Crystal; Space group; Case; Method; Result; experimental value
H7O17K3S4; P1; -; G₀W₀@r2SCAN, before the exciton; computed G₀W₀ quasiparticle gap (excitonic effects neglected) 9.77 eV; -
CrPdRbF6; Amm2; -; r2SCAN+U; magnetization M 0.00 μ_B/atom; -
NiW2O6; P42/mnm; -; DFT-r2SCAN; "G 119 GPa; Young's modulus 305 GPa"; -
PtLuP; P-62m; -; DFT-r2SCAN; magnetization M 0.00 μ_B/atom; -
Co2YKO5; P4/mmm; -; r2SCAN+U+rVV10; "net magnetization 0.00 T; magnetic energy difference ΔE = E_other − E_FM (lowest-energy other order) -371 meV per magnetic atom"; -
Al3Ni2Sc3Ge; P-6; -; DFT-r2SCAN; formation energy per atom -0.75 eV atom⁻¹; -
V2CuO4; Fd-3m; -; DFT-r2SCAN; formation energy per atom -2.16 eV atom⁻¹; -
InAlSnCl6; Pna21; -; DFT-r2SCAN; "density 2.13 g cm⁻³; energy above the lowest-energy combination of other phases 36 meV atom⁻¹; E_coh per atom 3.29 eV atom⁻¹"; -
CrNiPr2O6; P21/c; -; r2SCAN+U; "density 6.95 g cm⁻³; energy above the lowest-energy combination of other phases -10 meV atom⁻¹"; -
CuBa2Tl2O6; I4/mmm; -; DFT-r2SCAN; formation energy per atom -1.60 eV atom⁻¹; -
BeSiF6; R-3; -; r2SCAN0; volume 9.0 Å³/atom; -
CsCo2FeO6; I-42d; -; r2SCAN+U; "density 3.26 g cm⁻³; energy above the lowest-energy combination of other phases 167 meV atom⁻¹"; -
LaAuSn; P63mc; -; DFT-r2SCAN; formation energy per atom -0.94 eV atom⁻¹; -
spinel Al2CdSe4; -; -; DFT-r2SCAN; "G 29 GPa; Young's modulus 76 GPa"; -
NiNaRbO3; C2/c; -; DFT-r2SCAN; "density 4.29 g cm⁻³; energy above the lowest-energy combination of other phases 54 meV atom⁻¹; E_coh per atom 3.76 eV atom⁻¹"; -
MnLiCs2Cl6; I4/mmm; -; r2SCAN+U+rVV10; formation energy per atom -1.90 eV atom⁻¹; -
TiFeK2Se4; P2/c; -; DFT-r2SCAN; "largest local moment 3.53 μ_B; net magnetization 0.00 T; magnetic energy difference ΔE = E_other − E_FM (lowest-energy other order) -10.2 meV per magnetic atom"; -
Ru2LaKO6; R32; transition: Curie; r2SCAN linear response, Monte Carlo; T_C (linear response) 530 K; -
VMnO3; P-1; -; r2SCAN+rVV10; volume 10.3 Å³/atom; -
CH4SCl4; P-1; -; r2SCAN+D4; computed direct band gap 3.18 eV; -
ScKRb2F6; R3; -; DFT-r2SCAN; volume 19.4 Å³/atom; ScKRb2F6 (P21/c): volume 18.17 Å³/atom (150 K, diffraction)
CuNi2Sb2O6(OH)4; P21/c; -; DFT-r2SCAN; "largest altermagnetic band splitting 0.19 eV; average altermagnetic spin splitting 0.031 eV; stabilization energy of the best altermagnetic state over the best non-altermagnetic state 0.8 meV per magnetic atom"; -
Mg2AlSbN4; Pc; -; diffusion Monte Carlo on cohesion (with LDA's fixed nodes); DMC cohesive energy 4.45 eV atom⁻¹; -
TaTl3S4; I-43m; -; DFT-HSE06; "computed direct band gap 3.42 eV; density 6.45 g cm⁻³; energy above the lowest-energy combination of other phases 10 meV atom⁻¹"; optical gap 2.6 eV (optical transmittance edge)